Calculated properties

crystal; symmetry; case; theory; remark; total magnetic moment per atom [Bohr magnetons per atom]; observed
UAsS; P4/nmm; -; PBEsol; -; 0.73; saturation moment per atom = 0.39 μB (4.2 K, spontaneous moment from easy-axis magnetisation)
rhombohedral Cr1 F6 Mg1; R-3, No. 148; -; PBEsol; -; 0.25; -
La6IrO12; R-3; +1% biaxial strain in the (0001) plane; r2SCAN; -; 0.16; -
rhombohedral Mn1 Mo3 Se8; R-3m, No. 166; -; OFR2; -; 0.16; -
MnGe; P213; +3% uniaxial strain along [001]; LDA; -; 1.00; "unstrained MnGe (B20, P213): saturation moment per atom = 0.95 μB (in a saturating field, 5 K, approximate; field-induced technical saturation above about 13 T, helimagnet, magnetization curves)"
MgMnCo2; R-3m; on the lattice of MgMnRh2; r2SCAN; -; 0.69; -
tetragonal Al3 Cr1; I4/mmm, No. 139; +2% uniaxial strain along [001], other dimensions held; SOGGA11; not the ground state; 0.47; -
SmAg2Ge2; I4/mmm; -2% biaxial strain in the (001) plane; mTASK; -; 1.13; -
fcc nickel; -; +1.5% uniaxial strain along [111], other dimensions held; TPSS; -; 0.66; unstrained Ni (Fm-3m): saturation moment per atom = 0.606 μB (at absolute zero)
Fe8Pt6CoPd; P-1; at 15 GPa; HSE06; -; 1.94; -
triclinic C8 Co1 Fe1 Mg6; P-1, No. 2; -; r2SCAN; -; 0.09; -
tetragonal Cr1 F6 Nb1; P4/mmm, No. 123; spins ferromagnetic; r2SCAN+SOC; -; 0.20; -
cubic Al2 Tm1; Fd-3m, No. 227; -; PBEsol; -; 0.43; saturation moment per atom = 2.137 μB (2 K, SQUID magnetometry)
tetragonal Hf3 Mn1 Pd12; P4/mmm, No. 123; -; HSE06; -; 0.30; -
cubic Al1 O6 Ru1 Sr2; Fm-3m, No. 225; -; r2SCAN; not the ground state; 0.30; -
Ni3Sn; Pm-3m; on the lattice of Ni3Fe; LDA; -; 0.00; -
cubic Co1 Cr1; Pm-3m, No. 221; -; PBEsol+SOC; doubtful; 1.45; -
tetragonal Cu1 In1 Mn2 S4; I-42m, No. 121; on the lattice of CuMn2InSe4; r2SCAN; -; 0.00; -
trigonal Co2 Ir1 Ti3; P-3m1, No. 164; -; PBEsol; -; 0.39; -
ScWNi; Imma; -; PBEsol; -; 0.04; -
VSb3S8; R-3m; on the lattice of VSb3Se8; r2SCAN+D3(BJ); -; 0.16; -
tetragonal Cu1 Mg1 O4 Zn2; I-42m, No. 121; on the lattice of MgCdZn2O4; PBEsol; -; 0.12; -
cubic Co1 Rh3; Pm-3m, No. 221; -; PBEsol; -; 0.68; -
trigonal Ag3 Au3 Co1 In5; P3m1, No. 156; -; r2SCAN; doubtful: the run may have ended in a false, metastable or unconverged electronic or spin state; 0.17; -
HfTa2Fe3; P4/mmm; -; r2SCAN; -; 0.35; -
orthorhombic Co2 Ge1 Ru1 Si2; Amm2, No. 38; -; r2SCAN; -; 0.31; -
orthorhombic Ga2 Mn3 Si1; Cmmm, No. 65; -; r2SCAN+rVV10; -; 1.29; -
TiFe2Ga; Fm-3m; -; r2SCAN; doubtful; 0.90; -
trigonal Li14 Mn2 O9; P-3, No. 147; +3% biaxial strain in the (0001) plane, other dimensions held; PBEsol; -; 0.40; -
triclinic Co2 Cu2 Ni1; P-1, No. 2; P-1 order with 61% unlike pairs; optPBE-vdW; -; 0.73; -
orthorhombic IrF4 (iridium tetrafluoride); Fdd2, No. 43; +1% biaxial strain in the (100) plane, other dimensions held; r2SCAN; -; 0.20; -
cubic Co8 Fe4 Ga1 In3; Pm-3m, No. 221; -; AM05; -; 1.26; -